Simulation summary

alpha-Sn in Fd-3m, +1% biaxial strain in the (001) plane
functional: PBE
volume: 37 Å³/atom
experimental value: unstrained Sn (Fd-3m): volume = 34.19 Å³/atom (diffraction)

AgAuSc$_2$O$_4$ in P-6m2
functional: PBEsol
elastic constant C13: 104.1 GPa
elastic constant C33: 369.0 GPa
elastic constant C44: 15.39 GPa

Al4TeSeS2 in P3m1
functional: PBE+D3(BJ)
lattice constant a: 3.725 Å
lattice constant c: 16.14 Å
density: 3.242 g/cm³
mean distance to the nearest neighbour: 2.439 Å
shortest distance from Al to its first shell of neighbours: 2.362 Å
longest distance from Al to its first shell of neighbours: 2.595 Å

GeSiO4 in Pnc2
functional: r²SCAN
volume: 8 Å³/atom

ZrSn$_4$S$_8$Se$_2$ in P3m1, (0001) in-plane biaxial strain of +1%
functional: PBE+D3(BJ)
strain normal to the (0001) plane: -0.811 %

HfSn$_3$O$_8$ in R-3m
functional: PBEsol
formation energy: -2.0 eV/atom

Ta4MoC5 in R-3m, +1.5% biaxial strain in the (10-10) plane
functional: CHGNet 0.3.0 (machine-learned potential)
volume: 11 Å³/atom

PZT 50/50 (Pb$_2$ZrTiO$_6$) in Pmm2, (001) in-plane biaxial strain of -0.5%
functional: r²SCAN
lattice constant a: 4.012 Å
lattice constant b: 7.939 Å
lattice constant c: 4.335 Å
density: 7.811 g/cm³
mean distance to the nearest neighbour: 2.037 Å
shortest distance from O to its first shell of neighbours: 1.762 Å

InY$_2$AlN$_4$ in P3m1, P3m1 atomic arrangement with 30% mixed pairs
functional: PBEsol
volume: 15 Å³/atom

Rb2PbO3 in Cmc21, on the lattice of Cs2PbO3
functional: HSE06@PBE
theoretical band gap: 2.4 eV

tetragonal cesium superoxide
functional: MACE-MPA-0 (machine-learned potential)
volume: 24 Å³/atom
experimental value: volume = 24.55 Å³/atom (diffraction)

WNbSi$_2$ in Pmc2$_1$
functional: MACE-MPA-0 (machine-learned potential)
volume: 15 Å³/atom

fcc lanthanum trihydride, +1% axial strain along [110] at fixed cross-section
functional: revPBE
remark: doubtful
density of states within about 0.2 eV of the Fermi level: 0.020 states/eV per atom

Cu$_3$AsSe$_4$ in I-42m, (001) in-plane biaxial strain of +2%
functional: RPBE
density of states within about 0.2 eV of the Fermi level: 0.345 states/eV per atom

CaMg$_4$Sc in F-43m
functional: PBEsol
volume: 25 Å³/atom

Ge$_7$C in P3m1
functional: PBE
remark: doubtful: it includes the strain energy of another functional's geometry
formation energy: 0.3 eV/atom

LaYIn$_2$O$_6$ in P3m1, pressure: 9 GPa
functional: PET-OMat-S (machine-learned potential)
volume: 13 Å³/atom

silica (SiO$_2$) in C2
functional: optB88-vdW
remark: doubtful
hole mass (harmonic mean over directions): 4.859 m_e

cadmium hafnate (CdHfO$_3$) in C2/m
functional: PBE
mean electron effective mass: 0.40 m_e

Sr$_2$HfTiO$_6$ in Amm2
functional: PBEsol
mean electron effective mass: 2.25 m_e

zirconium silicate (ZrSiO$_4$) in P2$_1$
functional: PBE
volume: 18 Å³/atom
experimental value: ZrSiO4 (I41/amd): volume = 10.94 Å³/atom (diffraction)

hexagonal chromium disilicide
functional: GW (G0W0 from PBE)
theoretical band gap: 0.5 eV
experimental value: band gap = 0.3 eV (approximate value)

Sn$_2$S$_3$Se in Imm2
functional: PET-OMAD-S (machine-learned potential)
volume: 24 Å³/atom

Al$_4$PN$_3$ in Cm
functional: r2SCAN+D4
hole mass (harmonic mean over directions): 0.398 m_e

Sm$_6$CoNiSn in Immm
functional: PBE
lattice constant a: 9.406 Å
lattice constant b: 9.929 Å
lattice constant c: 10.39 Å

Fe$_4$CdB$_4$Pb in Cmmm
functional: PBE
longest distance from B to its first shell of neighbours: 1.785 Å

TaVS$_5$ in I4mm, pressure: 4 GPa
functional: vdW-DF-C09
remark: doubtful: it relaxed to a cell whose proportions differ from the given one's by over 8%
density of states within about 0.2 eV of the Fermi level: 0.522 states/eV per atom

ScInO$_3$ in R3c
functional: r²SCAN
shear modulus (Hill average): 76.13 GPa
Young's modulus (Hill average): 200.5 GPa
elastic constant C11: 308.4 GPa
elastic constant C12: 157.2 GPa
elastic constant C13: 121.4 GPa

HfTi3O8 in Pmmm
functional: vdW-DF-C09
remark: doubtful: it includes the strain energy of another functional's geometry
formation energy: -3.4 eV/atom

potassium hexafluorobismuthate in P42/mcm, under 8 GPa pressure
functional: WC
theoretical band gap: 2.3 eV

CdCu$_3$S$_4$ in P3m1
functional: LDA
lowest optical phonon at the zone centre (negative if imaginary): 33.57 cm⁻¹

CoAl$_2$ in P-3m1, pressure: 2 GPa
functional: MACE-MPA-0 (machine-learned potential)
lowest optical phonon at the zone centre (negative if imaginary): 164.9 cm⁻¹